Simulation summary

Ge5Si (P2/m, no. 10) by GFN1-xTB (tight binding) (remark: without LO-TO splitting) => maximum zone-center phonon frequency (no LO-TO splitting) 315 cm^-1
Ba2FeMoO6 (P4/mmm, no. 123) by DFT (PBE) => density of electronic states g(E) within roughly 0.2 eV on either side of the Fermi level 0.278 states/eV per atom, near-EF spin polarization -34.34 %, largest local magnetic moment (spin contribution) 3.355 μB; vs experimental value: Ba2FeMoO6 (Fm-3m): ordered moment = 4.1 μB (for Fe, give or take 0.1, at 10 K, by neutron diffraction, on a powder)
FeTaO4 (Cmmm, no. 65) by DFT (r2SCAN) (remark: not the ground state) => atomic volume 11 Å3/atom
Ba2FeVO6 (Pmm2, no. 25), -3% biaxial strain in the (100) plane by DFT (PBEsol) => magnetic moment per atom 0.4 Bohr magnetons per atom
rhombohedral BiFeO3 (R3c, no. 161) by PBEsol+U (remark: doubtful) => harmonic mean of the directional hole effective masses 1.518 m₀
Na3Li3Sb2 (P3m1), on the lattice of Na3Li3As2 by DFT (PBE) => calculated min. direct gap 1.311 eV
BaCaHf2O6 (I-42m), at 4.5 GPa by HSE06@PBE => calculated band gap Eg 6.0 eV
ScNiAs (F-43m, no. 216) by DFT (PBEsol) (remark: without LO-TO splitting) => maximum zone-center phonon frequency (no LO-TO splitting) 271 cm^-1
CuNiO4, 2D form by DFT (r2SCAN) => E_vac − EF 8.0 eV
Ba3Hf2ZrO9 (P-3m1, no. 164) by DFT (PBEsol) => electron band mass 0.47 m₀
Mn4NiGe (P4/mcc, no. 124) by DFT (PBE) => magnetic moment per atom 0.0 Bohr magnetons per atom
Ga2Sb4Te9, 2D form by DFT (PBEsol) => nearest-neighbor distance averaged over all atoms 2.849 Å, thickness t measured between outermost atomic centres 7.666 Å, unit-cell edge length a 4.112 Å, lattice parameter b 21.48 Å, mean distance between the gallium site and the 6 closest atoms 2.952 Å
Ti2CdSi (I4/mmm) by DFT (PBEsol) => ρ 6.171 g/cm³, nearest-neighbor distance averaged over all atoms 2.741 Å, unit-cell edge length a 8.014 Å, c 7.919 Å
BaSrTi2O6 (Fm-3m, no. 225), -0.75% biaxial strain in the (001) plane by DFT (r2SCAN) => calculated band gap Eg 2.2 eV; vs experimental value: Ba0.5Sr0.5TiO3 (alloy, Pm-3m): optical gap = 3.96 eV (film)
MnS (P63/mmc, no. 194), -2.4% uniaxial strain along [11-20] by DFT (PBE) => magnetic moment per atom 0.0 Bohr magnetons per atom
MgHgZnTe3 (C222, no. 21) by PBE0@PBE => calculated band gap Eg 2.2 eV
NiAs-type MoN (P63/mmc), +1% biaxial strain in the (0001) plane by DFT (PBE) => density of electronic states g(E) within roughly 0.2 eV on either side of the Fermi level 0.462 states/eV per atom, mean magnitude of the group velocity on the Fermi surface 6.940 10⁵ m/s
TiCo2Hg (Fm-3m, no. 225), on the lattice of TiCo2Sn by DFT (PBE) => magnetic moment per atom 0.0 Bohr magnetons per atom
RuRhAl2 (P4/mmm, no. 123) by DFT (PBEsol) => lowest q = 0 optical phonon frequency ν_opt (minus sign if imaginary) 153.0 cm^-1
HfSiO4 (Pmc21, no. 26) by DFT (PBE) => ρ 4.288 g/cm³, nearest-neighbor distance averaged over all atoms 1.765 Å, unit-cell edge length a 5.990 Å, lattice parameter b 8.327 Å, c 4.201 Å, mean distance between the hafnium site and the 4 closest atoms 2.031 Å; vs experimental value: HfSiO4 (hafnon, zircon type, I41/amd): density = 7 g/cm³
LiCd5O3F5 (R3m), -0.5% biaxial strain in the (0001) plane by DFT (PBEsol) => atomic volume 15 Å3/atom
ordered InAs0.5Sb0.5 (Pmm2, no. 25) by LDA+SOC => density of electronic states g(E) within roughly 0.2 eV on either side of the Fermi level 0.388 states/eV per atom
NbV2O6 (P-3m1, no. 164) by DFT (PBE) (remark: doubtful) => largest local magnetic moment (spin contribution) 1.225 μB
NbTiS4 (Pmn21, no. 31) by DFT (r2SCAN) => E_f -1.2 eV/atom
MgS (P63mc, no. 186), -2.25% biaxial strain in the (11-20) plane, other dimensions held by DFT-LDA => harmonic mean of the directional hole effective masses 0.671 m₀, elastic strain energy 9.662 meV atom⁻¹, average in-plane normal stress (+ tensile, − compressive) -3.116 GPa
Hf2ZrTi2N5 (Imm2), +0.8% biaxial strain in the (100) plane by DFT (r2SCAN) => density of electronic states g(E) within roughly 0.2 eV on either side of the Fermi level 0.388 states/eV per atom, elastic strain energy 2.369 meV atom⁻¹, average in-plane normal stress (+ tensile, − compressive) 4.499 GPa
Al6PAs5 (P3m1, no. 156) by DFT (r2SCAN) => calculated min. direct gap 2.526 eV
Ba2ZnSb2 (Ibam, no. 72), -1% biaxial strain in the (001) plane by DFT (PBE) => atomic volume 35 Å3/atom; vs experimental value: unstrained Ba2ZnSb2 (Ibam): volume = 35.37 Å³/atom (200 K, diffraction)
ordered Ge0.25Si0.75 (P-4m2, no. 115) by MACE-MPA-0 (machine-learned potential) => K0 80 GPa
InGa2Sb3 (I-4m2, no. 119), +2.4% biaxial strain in the (100) plane by DFT (r2SCAN) => atomic volume 32 Å3/atom
GeSi2 (C2/m, no. 12), +3% biaxial strain in the (001) plane by GFN1-xTB (tight binding) => lowest q = 0 optical phonon frequency ν_opt (minus sign if imaginary) 91.21 cm^-1
YGa3N4 (Pm, no. 6), on the lattice of InGa3N4 by DFT (PBE) (remark: without LO-TO splitting) => maximum zone-center phonon frequency (no LO-TO splitting) 710 cm^-1